Crystal  Space group  Case  Functional  Remark  Result  experimental value
octalithium plumbate  R-3  +0.8% axial strain in the [0001] direction  WC  -  E(ε) − E(0) 0.231 meV per atom; stress along the uniaxial loading direction (positive for tension) 1.015 GPa  -
MoNiP2  P-3m1  -0.8% (0001) biaxial strain  MACE-MPA-0 (machine-learned potential)  -  average volume per atom 13.2 A^3/atom  -
SrCd2S3  Cmmm  -  PET-MAD-S 1.6 (machine-learned potential)  -  average volume per atom 25.8 A^3/atom  -
lead monoxide  -  2D sheet  DFT-LDA  -  calculated band-gap energy 2.39 eV  -
Al5GaP6  P31m  -  GGA-PBE  -  static k value 10.9  -
rhombohedral Sb  R-3m  -1.5% uniaxial strain along [1-100]  GGA-PBE  -  E(ε) − E(0) 1.425 meV per atom; stress along the uniaxial loading direction (positive for tension) -0.910 GPa  -
Ba3O9SnTi2  Cmmm  -  WC  doubtful  electron effective mass 1.37 mₑ  -
Cd2ZnS3  C2  +1% biaxial strain in the (001) plane  GGA-PBEsol  -  unit-cell parameter a 12.81 Å; cell parameter along the b axis 5.706 Å; cell length c 7.961 Å; calculated density 4.683 g/cm3; average distance from each atom to its closest neighbor 2.398 Å; shortest bond length from S to its first coordination sphere 2.338 Å  -
PbSi5C5Sn  Cm  -  PET-OMat-S (machine-learned potential)  -  lowest zone-center optical phonon frequency (negative if imaginary) -42.60 cm⁻¹  -
Pb4S2SeTe  R3m  -2% biaxial strain in the (0001) plane  MACE-MPA-0 (machine-learned potential)  -  average volume per atom 29.4 A^3/atom  -
In2NAs  R3m  -  GGA-PBE  -  mean density of states in a window of roughly ±0.2 eV centred on E_F 0.184 states/eV per atom; mean Fermi velocity ⟨v_F⟩ 3.800 10⁵ m/s  -
ordered Sn0.5Ge0.5  P63mc  +1.6% strain along the [11-20] axis, no transverse cell relaxation  PET-OMat-S (machine-learned potential)  -  lowest zone-center optical phonon frequency (negative if imaginary) 33.30 cm⁻¹  -
ordered MgS0.25Se0.25Te0.5  P3m1  -  MACE-MPA-0 (machine-learned potential)  -  formation energy per atom -1.08 eV/atom  -
LuO7Si2Y  C2  -  r²SCAN  -  electron effective mass 0.51 mₑ  -
GaN6Sc4Y  Cmmm  +0.8% (010) biaxial strain  GGA-PBEsol  -  E(ε) − E(0) 1.797 meV per atom; average of the two in-plane principal stresses (tension taken as positive) 3.068 GPa  -
cubic BaTiO3  Pm-3m  -  GGA-PBEsol  without LO-TO splitting  highest Γ-point phonon frequency 467 cm⁻¹  BaTiO3 (P4mm): highest zone-centre phonon 515 cm⁻¹ (single crystal, Raman)